Simulation summary

| crystal | space group | system | theory | theoretical band gap [eV] | experimental value |
|---|---|---|---|---|---|
| Ca1 Mo1 O6 Sr2 | Fm3̄m, #225 | P = 8 GPa | HSE06 hybrid DFT | 3.52 | Ca1 Mo1 O6 Sr2 (P21/c) at ambient pressure: band gap 2.7 eV (powder, diffuse reflectance) |
| InTaO₄ (indium orthotantalate) | Cmmm, #65 | - | r2SCAN meta-GGA | 2.92 | - |
| K1 Na1 Se1 | P4/nmm, #129 | keeping the NaAgSe lattice | DFT-LDA | 2.88 | - |
| Ca2ZrHfO6 | Fm-3m | on the lattice of Sr2ZrHfO6 | mBJ | 4.55 | - |
| Ga2NI | P-6m2 | - | SCAN | 0.00 | - |
| Cr1 N4 Nb2 Ta1 | R3̄m, #166 | keeping the TiTaNb₂N₄ lattice | DFT-LDA | 0.00 | - |
| ZrTiN2 | C2/m | -1.5% uniaxial strain along [001] | DFT (PBEsol) | 0.00 | - |
| Ge3 Si1 | P3m1, #156 | -1.5% uniaxial strain parallel to [0001] | DFT (PBEsol) | 0.00 | - |
| Ru3Ge | Pm-3m | on the lattice of Fe3Ge | PBE+rVV10L | 0.00 | - |
| cubic perovskite caesium lead fluoride | - | - | WC | 2.71 | - |
| AgZn2InSe4 | I-42m | - | DFT (PBEsol) | 0.40 | - |
| K2BaGeO4 | I-4 | at 6 GPa | HSE06@PBE | 5.06 | - |
| Cu3 Ni3 Sn2 | Pm, #6 | P = 10 GPa | rSCAN | 0.00 | - |
| Ge2 N4 Si1 | Cc, #9 | (010) plane strained biaxially by -4.5%, remaining dimensions unchanged | DFT (PBEsol) | 3.06 | - |
| alpha-rhombohedral elemental boron | - | - | PBE0@PBE | 2.53 | B (phase not stated): band gap 1.5 eV (approximate) |
| Cr1 N2 W1 | Pmm2, #25 | -2% uniaxial strain parallel to [010] | PW91 | 0.00 | - |